Computed values

When TaBe$_{2}$ [Fd-3m, No. 227] (at p = 9 GPa) is calculated with RPBE, the volume is 11.0 Å³ per atom.
When Mn$_{9}$Li$_{2}$O$_{19}$ [C2/m, No. 12] is calculated with PBE+U, the volume is 11.0 Å³ per atom.
We ran AM05 on ZnGaInO$_{4}$ [R3m, No. 160] (under uniaxial strain of -1% in the [11-20] direction) and found that its volume is 11.9 Å³ per atom.
We ran optB88-vdW on Ga2In2AsSb3 [Pm] and found that its volume is 31.3 Å³ per atom.
We ran r²SCAN+D3(BJ) on Mg$_{3}$PAs [Pmm2, No. 25] (ε$_{biax}$ = +3% in the (010) plane) and found that its volume is 23.3 Å³ per atom.
When fluorite-type CoSi$_{2}$ [Fm-3m, No. 225] (under uniaxial strain of +3% in the [110] direction) is calculated with MACE-MPA-0 (machine-learned potential), the volume is 13.1 Å³ per atom. In the lab, unstrained CoSi2 (Fm-3m) shows a volume of 12.87 Å³/atom (diffraction).
We ran MACE-MPA-0 (machine-learned potential) on NiAl5 [Amm2] and found that its volume is 14.9 Å³ per atom.
When Pt$_{2}$ZrSe$_{6}$ [P-3m1, No. 164] is calculated with GFN1-xTB (tight binding) (remark: doubtful: it relaxed to a cell whose proportions differ from the given one's by over 8%), the volume is 20.2 Å³ per atom.
When VWO5 [Pmc21] is calculated with PBEsol, the volume is 15.6 Å³ per atom.
When Gd3AlC [Pm-3m] (-0.5% biaxial strain in the (001) plane) is calculated with CHGNet 0.3.0 (machine-learned potential), the volume is 24.1 Å³ per atom.
When L12 Al$_{3}$Ti is calculated with PBE, the volume is 15.7 Å³ per atom.
When Ni$_{4}$NbTi [F-43m, No. 216] is calculated with PBEsol, the volume is 12.3 Å³ per atom.
We ran PBE on CdF2 [P42/mnm] (+1.2% biaxial strain in the (001) plane) and found that its volume is 16.2 Å³ per atom. Experiment gives unstrained CdF2 (Fm-3m) a volume of 13.03 Å³/atom (diffraction).
When V$_{6}$CN$_{5}$ [P2/m, No. 10] (ε$_{biax}$ = +1% in the (001) plane) is calculated with PET-MAD-S 1.6 (machine-learned potential), the volume is 8.8 Å³ per atom.
When Ni$_{2}$PdRuGe$_{4}$ [Pm, No. 6] is calculated with PBEsol, the volume is 14.2 Å³ per atom.
When β-Si3N4 [P63/m] is calculated with PBE, the volume is 10.6 Å³ per atom. Experiment gives it a volume of 10.39 Å³/atom (200 K, diffraction).
When ZrS$_{2}$ [I-42d, No. 122] is calculated with PBEsol, the volume is 29.1 Å³ per atom.
We ran PBEsol on Ru2Co [P-3m1] and found that its volume is 12.5 Å³ per atom.
When ordered Cd$_{0.5}$Hg$_{0.5}$Se [P3m1, No. 156] (ε$_{biax}$ = -0.5% in the (0001) plane) is calculated with r2SCAN, the volume is 29.2 Å³ per atom.
We ran PBE+D3 on ZnPb3O4 [P4mm] and found that its volume is 18.5 Å³ per atom.
We ran optB88-vdW on TaWMo [P3m1] and found that its volume is 16.6 Å³ per atom.
When In$_{8}$CdFe [C222, No. 21] is calculated with SevenNet-l3i5 (machine-learned potential) (remark: doubtful: it relaxed to a cell whose proportions differ from the given one's by over 8%), the volume is 25.2 Å³ per atom.
We ran PBE on Nb$_{3}$Zr$_{2}$C$_{2}$N$_{3}$ [I4mm, No. 107] and found that its volume is 11.6 Å³ per atom.
When Al$_{2}$LuLaO$_{6}$ [R32, No. 155] is calculated with PBEsol, the volume is 10.4 Å³ per atom.
We ran MACE-MPA-0 (machine-learned potential) on Lu$_{2}$O$_{3}$ [R-3c, No. 167] and found that its volume is 13.6 Å³ per atom. When Lu2O3 (I213) is measured, the volume is 13.94 Å³/atom (diffraction).
We ran LDA on MoCrN$_{2}$ [P-6m2, No. 187] (remark: not the ground state) and found that its volume is 8.8 Å³ per atom.
We ran LAK on B2 NiAl [Pm-3m] and found that its volume is 12.1 Å³ per atom. In experiments on it, the volume is 11.96 Å³/atom (diffraction).
When Cd4ZnS3Te2 [I4mm] is calculated with MACE-MPA-0 (machine-learned potential), the volume is 24.2 Å³ per atom.
When Ga$_{5}$InPAs$_{5}$ [Cm, No. 8] is calculated with PBE+D3(BJ), the volume is 23.7 Å³ per atom.
We ran PBE+U on Mn2ZnO3 [Immm] and found that its volume is 11.0 Å³ per atom.
We ran SevenNet-l3i5 (machine-learned potential) on TiMg$_{7}$ [P-6m2, No. 187] and found that its volume is 22.0 Å³ per atom.
We ran GFN1-xTB (tight binding) on SnSi3 [R3m] (-1.5% biaxial strain in the (0001) plane) and found that its volume is 23.9 Å³ per atom.